crystal, space group, system, method, remark, result, measured
Fe7V6, No. 166, -, PBEsol, doubtful, formation energy -0.16 eV per atom, -
TaNb2MoS8, No. 25, at 1 GPa, MS1, -, computed band gap 0.00 eV, -
ScSe3, Cmcm, +1.2% uniaxial strain along [010], SOGGA, -, density of states within about 0.2 eV of the Fermi level 0.193 states/eV per atom, -
Sn2SeTe, -, "freestanding sheet, on the lattice of Ge2SeTe", rMS-RPBEl, doubtful, work function 3.42 eV, -
Au4Zn2Al, I4/mmm, +0.8% biaxial strain in the (001) plane, AM05, doubtful: it relaxed to a cell whose proportions differ from the given one's by over 8%, "density of states within about 0.2 eV of the Fermi level 0.293 states/eV per atom; energy relative to the unstrained cell 0.679 meV/atom; mean in-plane stress, positive in tension 0.752 GPa", -
ScZr2In3, No. 65, -, r2SCAN, -, density of states within about 0.2 eV of the Fermi level 0.733 states/eV per atom, -
MoCr4Mg, No. 216, -, PBEsol, -, lowest optical phonon at the zone centre (negative if imaginary) 199.5 cm⁻¹, -
YGaSe3, Pnma, -, r2SCAN, -, formation energy -1.30 eV per atom, -
Ir4As4TeS3, No. 146, -, MS-B86bl, -, computed band gap 1.16 eV, -
TiVCr2N4, No. 25, at 4.5 GPa, PBEsol, doubtful, density of states within about 0.2 eV of the Fermi level 0.450 states/eV per atom; spin polarisation near the Fermi level -40.96 %; largest spin moment on one atom 2.129 μB, -
CsMnVF6, P312, -, EV93, -, magnetic moment 0.78 μB per atom, -
Cu5Co7, No. 156, -, MN15-L, -, magnetic moment 1.05 μB per atom, -
B-type yttrium(III) oxide, -, -, HSE06, -, computed band gap 5.62 eV, "Y2O3 (cubic, Ia-3): band gap 5.6 eV"
Ba3Ge2Si2, Immm, at 3 GPa, LDA, -, density of states within about 0.2 eV of the Fermi level 0.568 states/eV per atom, -
Ta4Ir, No. 87, -, HSE06, -, formation energy -0.38 eV per atom, -
Cr6GaGe, No. 200, -1.2% biaxial strain in the (001) plane, PBEsol, -, "density of states within about 0.2 eV of the Fermi level 0.740 states/eV per atom; energy relative to the unstrained cell 6.229 meV/atom; mean in-plane stress, positive in tension -6.595 GPa", -
GeSi5, No. 156, +2.4% uniaxial strain along [11-20], Tersoff (force field), -, "energy relative to the unstrained cell 5.186 meV/atom; uniaxial stress, positive in tension 3.414 GPa", -
C8H6As2O2Te4, No. 2, at 1.5 GPa, BEEF-vdW, doubtful: the cell isn't fully relaxed, volume 16.5 Å³ per atom, -
SrNi2O3, Cmmm, -, LAK, -, density of states within about 0.2 eV of the Fermi level 0.299 states/eV per atom; largest spin moment on one atom 0.016 μB, -
CdSiP2, I-42d, +0.75% biaxial strain in the (001) plane, PBEsol, -, electron effective mass 0.34 electron masses, -
Y2Mo2O7 pyrochlore, -, at 10 GPa, PBEsol, -, density of states within about 0.4 eV of the Fermi level 0.322 states/eV per atom; spin polarisation near the Fermi level 69.67 %; largest spin moment on one atom 1.667 μB, -
monoclinic aluminium niobate, -, -, r2SCAN, -, lattice constant a 12.13 Å; lattice constant b 3.764 Å; lattice constant c 6.481 Å; density 4.334 g/cm³; mean distance to the nearest neighbour 1.858 Å; β of the conventional cell 107.8 °, "a = 12.156, b = 3.735, c = 6.489 Å (X-ray powder diffraction, on the paper's own axes)"
AgSn, No. 166, -, r2SCAN, -, density of states within about 0.2 eV of the Fermi level 0.318 states/eV per atom; mean Fermi velocity 13.16 10⁵ m/s; energy relative to the CsCl type structure -81.61 meV/atom, -
YSb2O4Cl, No. 123, -, SevenNet-l3i5 (machine-learned potential), -, volume 16.0 Å³ per atom, -